First-principles data

vdW-DF-cx run on tetragonal CsK2RhO2 (space group I4/mmm), +2% biaxial strain in the (001) plane finished: largest local magnetic moment (spin contribution) = 1.270 μB
DFT-PBEsol run on rhombohedral MgZnSSe (space group R3m) finished: V/N = 22.5 A^3/atom
DFT-r2SCAN run on Na5CuN2 (space group I4/mmm), +0.5% uniaxial strain along [001] finished: D(E) averaged from about 0.2 eV below to about 0.2 eV above E_F = 0.380 states/eV per atom, E(ε) − E(0) = 0.213 meV per atom, applied uniaxial stress (σ > 0 for tension) = 0.572 GPa
DFT-PBEsol run on tetragonal Li5HCl4 (space group I4/mmm) finished: calculated E_g = 4.57 eV
DFT-PBEsol run on tetragonal MoCo2Ni (space group P4/mmm) finished: density ρ = 10.09 g cm⁻³, average nearest-neighbour interatomic distance = 2.497 Å, cell parameter a = 3.601 Å, c-axis lattice parameter = 3.461 Å, ⟨d⟩ from the Mo site to its 12 NNs = 2.513 Å
DFT-HSE06 run on tetragonal FeTl3 (space group P42/mnm) finished: largest local magnetic moment (spin contribution) = 3.193 μB
PET-OMat-S (machine-learned potential) run on tetragonal IrNi2Sn (space group P4/mmm) finished: B_0 = 189 GPa
DFT-HSE06 run on orthorhombic CaAgSb (space group Pnma), +1% biaxial strain in the (001) plane finished: V/N = 25.5 A^3/atom; vs observed: unstrained CaAgSb (Pnma): volume 24.75 Å³/atom (diffraction)